Calculated properties

Mg5Sc3 in I4/mmm, No. 139; PET-OMAD-S (machine-learned potential); cell volume per atom: 22.4 Å^3/atom
TiPtGe in P-6m2; r2SCAN+rVV10; cell volume per atom: 15.2 Å^3/atom
TeSeO4 in C222_1, No. 20; r2SCAN meta-GGA; cell volume per atom: 14.5 Å^3/atom; vs measured: TeSeO4 (P1): volume 15.14 Å³/atom (diffraction)
Zr2SnGeO8 in Cmmm, No. 65; vdW-DF3-opt2; cell volume per atom: 12.0 Å^3/atom
Hf2In in P63/mmc; HSE06 hybrid DFT; cell volume per atom: 21.8 Å^3/atom
Cd2Si2PSbAs2 in C2, No. 5, +2% uniaxial strain along [010]; r2SCAN0; cell volume per atom: 24.5 Å^3/atom
wurtz-kesterite Ag2ZnSiS4; PET-OMAD-S (machine-learned potential); cell volume per atom: 20.2 Å^3/atom
TiZn5Sb in P4/mmm, No. 123; LAK; cell volume per atom: 18.2 Å^3/atom
Ga4PN3 in Cm; DFT-LDA; cell volume per atom: 13.4 Å^3/atom
CaAuB in P-6m2, No. 187; DFT (PBEsol); cell volume per atom: 17.7 Å^3/atom
HgRhF6 in R-3, No. 148; PET-OMat-S (machine-learned potential); cell volume per atom: 15.0 Å^3/atom
AgPt in P4/nmm, No. 129, 2 + 2 superlattice; r2SCAN meta-GGA; cell volume per atom: 16.1 Å^3/atom
Lu2AsBi in R-3m, No. 166, -1.2% biaxial strain in the (0001) plane; OFR2; cell volume per atom: 25.1 Å^3/atom
Zr2PtS2Se4 in P3m1, No. 156; DFT-LDA; cell volume per atom: 21.4 Å^3/atom
stannite copper manganese tin selenide in I-42m, No. 121, +1% biaxial strain in the (001) plane; N12; cell volume per atom: 23.1 Å^3/atom
Hf2ZnN in R-3m; PET-MAD-S 1.6 (machine-learned potential); cell volume per atom: 15.4 Å^3/atom
Ge3C in P-6m2, No. 187; r2SCAN meta-GGA; cell volume per atom: 17.4 Å^3/atom
Ti4AsSiN2 in P-6m2, No. 187; HSE12s+SOC; cell volume per atom: 12.3 Å^3/atom
Ba6HfO8 in Fm-3m, No. 225; r2SCAN+rVV10; cell volume per atom: 20.5 Å^3/atom
GeSe2 in C222; SCAN+rVV10; cell volume per atom: 26.1 Å^3/atom
In3PSb2 in P3m1, No. 156; DFT-LDA; cell volume per atom: 30.9 Å^3/atom
RuRh4Al5 in P4/mmm, No. 123; r2SCAN meta-GGA; cell volume per atom: 13.2 Å^3/atom
iron disilicide in P4/mmm, No. 123, -1.6% biaxial strain in the (001) plane; HISS; cell volume per atom: 11.5 Å^3/atom; vs measured: unstrained FeSi2 (P4/mmm): volume 12.47 Å³/atom (diffraction)
monoclinic zinc molybdate; PET-OMAD-S (machine-learned potential); cell volume per atom: 10.8 Å^3/atom; vs measured: ZnMoO4 (P-1): volume 14.27 Å³/atom (diffraction)
Ba2Al3InSe4Te4 in Pm, No. 6; r2SCAN+D3(BJ)-ATM; cell volume per atom: 33.0 Å^3/atom
Cs2Rb2NaAg3S4 in Fmm2, No. 42; AM05; cell volume per atom: 27.1 Å^3/atom
MoAlB4 in P6/mmm, No. 191, -2.4% uniaxial strain along [1-100]; DFT (PBEsol); cell volume per atom: 8.4 Å^3/atom
cadmium cyanamide in R-3m, No. 166, +1.5% uniaxial strain along [11-20]; BLYP; cell volume per atom: 14.4 Å^3/atom; vs measured: unstrained CdCN2 (R-3m): volume 13.10 Å³/atom (diffraction)
Pb3CdSe4 in C2/m, No. 12; DFT (PBEsol); cell volume per atom: 26.8 Å^3/atom
Mg2SeTe in I-42d, No. 122; vdW-DF-cx; cell volume per atom: 30.3 Å^3/atom
Cd2SSe in P63mc; DFT (PBEsol); cell volume per atom: 26.4 Å^3/atom
Sr2AuAl in R3m, No. 160; DFT (PBEsol); cell volume per atom: 34.4 Å^3/atom